Computed values

When wurtz-stannite Ag₂CdSiS₄ is calculated with HSE06, the volume is 23 A^3/atom. When Te₂O₅ (tellurium pentoxide) (space group P2₁, No. 4) is calculated with r²SCAN, the shear modulus is 45 GPa and the Young's modulus (Y) is 105 GPa. We ran r²SCAN+rVV10 on AgCdAlTe₃(010) surface (space group Cc, No. 9) and found that its surface energy σ is 0.4 J/m^2. We ran r²SCAN on NiV₉O₁₅ (space group P-1, No. 2) and found that its calculated bandgap is 0.0 eV. When CuHg₂GaS₄ (space group I-4, No. 82) is calculated with HSE06, the volume is 22 A^3/atom. When GaHf₆N₃ (space group P2₁/m, No. 11) is calculated with r²SCAN, the enthalpy of formation is -1.3 eV atom⁻¹. We ran r²SCAN+rVV10 on KInSe₂ (space group I-42d, No. 122) and found that its calculated bandgap is 1.8 eV. Experimentally, KInSe2 (C2/c) has a band gap of 2.71 eV (film, UV/visible spectroscopy). When CdAl₄As₄S (space group R3m, No. 160) is calculated with r²SCAN+rVV10, the compression modulus is 74 GPa. We ran r²SCAN on PbMg2F6 (space group P4/mmm) and found that its shear modulus is 30 GPa and its Young's modulus (Y) is 80 GPa. We ran HSEsol on Cu₂MgSiSeS₃ (space group Cm, No. 8) and found that its volume is 19 A^3/atom. When the (010) surface of NaBiO2 (space group C2/c) is calculated with r²SCAN, the surface energy σ is 0.2 J/m^2. We ran r²SCAN on Ba2YO4 (space group I4/mmm) and found that its volume is 18 A^3/atom. We ran r²SCAN+rVV10 on As₂TeS₂ (space group C2, No. 5) and found that its ρ is 4.52 g cm⁻³, its ΔE vs. competing phases is 44 meV per atom and its cohesive energy is 3.04 eV atom⁻¹. When Sc₅O₇ (space group C2/m, No. 12) is calculated with r²SCAN, the compression modulus is 193 GPa. When Ta₃GaSi (space group Pmc2₁, No. 26) is calculated with r²SCAN, the ρ is 13.29 g cm⁻³, the ΔE vs. competing phases is 28 meV per atom, the cohesive energy is 6.79 eV atom⁻¹ and the total density of states (TDOS) at EF is 0.25 per eV per atom. When In2TeS2 (space group I41md) is calculated with r²SCAN+rVV10, the volume is 31 A^3/atom.